C7H7N3O2S (P-1): calculated and measured properties

Volume
- calculated, r2SCAN+rVV10: 10.15 Å³/atom
- lab: 11.12 Å³/atom (294 K, diffraction)